Computed values

## NaO<sub>3</sub> in Imm2
r2SCAN results
largest atom-resolved magnetic moment: 0.30 Bohr magnetons
magnetisation μ<sub>0M</sub>: 0.00 T
FM stabilisation energy against the most favourable competing order: -5 meV per magnetic atom

## PrMn2Sb3O12 in P2, monoclinic
r2SCAN results
remark: 4f moments left out
largest atom-resolved magnetic moment: 4.31 Bohr magnetons
magnetisation μ<sub>0M</sub>: 0.00 T
FM stabilisation energy against the most favourable competing order: -4 meV per magnetic atom

## Hf2CCl2 in P-3m1
r2SCAN+rVV10 results
net magnetic moment μ: 0.00 Bohr magnetons per atom

## Ba<sub>4</sub>P<sub>2</sub>O in I4/mmm
r2SCAN results
net magnetic moment μ: 0.00 Bohr magnetons per atom

## MoI<sub>3</sub> in P6<sub>3</sub>/mcm
r2SCAN+U results
atomic volume: 41.1 A^3/atom

## Ni<sub>3</sub>ScB<sub>2</sub> in P6/mmm
r2SCAN results
bulk elastic modulus: 219 GPa

## alpha-TcCl<sub>3</sub>
r2SCAN+rVV10 results
formation enthalpy: -0.98 eV atom⁻¹

## KGeBr<sub>3</sub> in I4/mcm
r2SCAN+rVV10 results
net magnetic moment μ: 0.00 Bohr magnetons per atom

## pyrochlore Mn<sub>2</sub>Y<sub>2</sub>O<sub>7</sub>
r2SCAN+U results
net magnetic moment μ: 0.55 Bohr magnetons per atom
experiment: saturation moment per atom = 0.4818 μB (powder, 5 K, magnetization versus field)

## NaSi<sub>2</sub>BO<sub>6</sub> in C2, gap: HSE06, wavelength: 589, thickness: 500
r2SCAN with independent particles and HSE06's gap, at long wavelengths results
static refractive index in the independent-particle approximation: 1.52
Δn(ω→0) in the IPA: 0.008

## potassium bismuth fluoride (KBiF4) in I4_1/amd, tetragonal
DD-r2SCANH with spin-orbit coupling results
E<sub>g</sub>^dir − E<sub>g</sub> (DD-r2SCANH): 0.30 eV

## NiGd<sub>2</sub>As<sub>2</sub> in P6<sub>3</sub>/mmc
r2SCAN results
D<sub>calc</sub>: 8.20 g/cc
decomposition energy ΔE<sub>d</sub> (compound minus competing phases): 29 meV per atom
cohesive energy (E<sub>coh</sub>): 5.06 eV atom⁻¹
DOS(E<sub>F</sub>): 0.24 per eV per atom

## Na2FeIO6 in R-3
r2SCAN results
formation enthalpy: -1.21 eV atom⁻¹

## PdFe<sub>3</sub>Sm<sub>4</sub>O<sub>12</sub> in P2<sub>1</sub>/c
r2SCAN results
formation enthalpy: -2.62 eV atom⁻¹

## TaKRb<sub>2</sub>Se<sub>4</sub> in P-1, ISPIN = 1
r2SCAN results
atomic volume: 38.1 A^3/atom

## GaGdF<sub>6</sub> in R-3
r2SCAN results
formation enthalpy: -3.60 eV atom⁻¹

## AuCsCl<sub>2</sub> in P6<sub>3</sub>/mmc
HSEsol results
calculated direct band gap: 5.01 eV
calculated E<sub>g</sub>^SOC: 4.75 eV
D<sub>calc</sub>: 3.50 g/cc
decomposition energy ΔE<sub>d</sub> (compound minus competing phases): 36 meV per atom

## Be<sub>3</sub>OsMn<sub>2</sub> in P6<sub>3</sub>/mmc
r2SCAN results
net magnetic moment μ: 0.00 Bohr magnetons per atom

## BiSrLi in P6<sub>3</sub>/mmc
r2SCAN+rVV10 results
calculated E<sub>g</sub>: 0.99 eV

## AgF<sub>4</sub> in P2<sub>1</sub>/c
PBE results
D<sub>calc</sub>: 3.67 g/cc
decomposition energy ΔE<sub>d</sub> (compound minus competing phases): 36 meV per atom
cohesive energy (E<sub>coh</sub>): 2.22 eV atom⁻¹
DOS(E<sub>F</sub>): 0.69 per eV per atom

## FeCuBr<sub>4</sub> in P-42c
HSE06 results
calculated E<sub>g</sub>: 2.38 eV

## Tl2AgBS3 in R3
r2SCAN+rVV10 results
net magnetic moment μ: 0.00 Bohr magnetons per atom

## Mo<sub>3</sub>W<sub>3</sub>C<sub>4</sub> in P-6m2
r2SCAN results
atomic volume: 11.7 A^3/atom

## Cs3Rb2Br2Cl3 in I4/mmm
r2SCAN+rVV10 results
net magnetic moment μ: 0.00 Bohr magnetons per atom